## Si<sub>2</sub>CGe [P6<sub>3</sub>mc, #186]
PET-OMAD-S (machine-learned potential) results
V/N: 15.0 A^3/atom

## GaAl<sub>3</sub>BP<sub>5</sub> [R3m, #160], +2% biaxial strain in the (0001) plane
PET-OMat-S+D3(BJ) (machine-learned potential) results
V/N: 19.0 A^3/atom

## K [Im-3m], +2% biaxial strain in the (001) plane
DFT-PBEsol results
V/N: 71.7 A^3/atom
observed: unstrained K (Im-3m): volume 71.77 Å³/atom (66 K, diffraction)

## ScInCO [P6<sub>3</sub>mc, #186]
DFT-r2SCAN results
V/N: 14.0 A^3/atom